Computed values

DFT-HSE06 predicts that CrSbSe3 (Pnma) has a calculated smallest valence-to-conduction band separation at the same k-point of 1.52 eV.
r2SCAN+rVV10 predicts that K7 Nb4 Se12 (P-62m) has a density ρ of 3.99 g cm⁻³, a ΔE vs. competing phases of 140 meV atom⁻¹, an energy of cohesion of 4.01 eV per atom and a N(EF) of 0.39 per eV per atom.
DFT-r2SCAN gives the (110) facet of Be1 Ni1 W1 (Pnma) (non-spin-polarized) a specific surface energy of 3.56 J m⁻².
DFT-r2SCAN gives In1 Pd2 Pt2 (C2/c) a total magnetic moment per atom of 0.00 Bohr magnetons per atom.
DFT-r2SCAN predicts that Ba2 Co1 Cu1 N2 (Pbcm) has a largest atomic magnetic moment of 1.47 Bohr magnetons, a Js of 0.00 T and an E(lowest non-FM order) − E(FM) of -35 meV per magnetic atom.
rev-vdW-DF2 predicts that Mg3 S1 Sb2 (P-6m2) has a density ρ of 3.35 g cm⁻³ and a N(EF) of 0.286 per eV per atom.
PBEsol+DMFT at 600 K with a fixed double counting gives TbFe2SiC (Cmcm) (double counting: fixed, kelvin: 600) (remark: 4f levels left out) a magnetic-ion contribution to the states at the poorer edge of the DMFT gap (0 if there is no gap or a wide band sets it) of 0.00 %.
r2SCAN+U gives F2 Fe1 Nb1 Ni1 O4 (Pm) a density ρ of 5.09 g cm⁻³ and a ΔE vs. competing phases of 34 meV atom⁻¹.
DFT-r2SCAN predicts that Nb5Fe3 (C2/m) has a total magnetic moment per atom of 0.00 Bohr magnetons per atom.
DFT-HSE06 gives Fe2 Ge1 O5 (Pbam) a calculated smallest valence-to-conduction band separation at the same k-point of 3.74 eV, a density ρ of 4.41 g cm⁻³ and a ΔE vs. competing phases of 36 meV atom⁻¹.
DFT-HSE06 gives Al1 B1 Ba1 F2 O3 (P-62c) a calculated smallest valence-to-conduction band separation at the same k-point of 8.40 eV. In experiments on it, the optical gap is 7.52 eV (UV absorption edge).
r2SCAN+rVV10 predicts that Co1 S6 Ti1 W2 (Pbcm) has a heat of formation of -0.98 eV per atom.
optB86b-vdW gives AuSe3 (P-1) a heat of formation of 0.00 eV per atom.
r2SCAN+rVV10 gives Al1 Cu1 In1 Te4 (C222_1) a V/N of 31.4 Å³ per atom.
r2SCAN+rVV10 gives the (11-20) facet of Ga1 Se2 Sn1 (P3m1) a specific surface energy of 0.52 J m⁻².
DFT-r2SCAN gives Sn4 Sr1 (R-3m) a modulus of rigidity (G) of 24 GPa and an E of 60 GPa.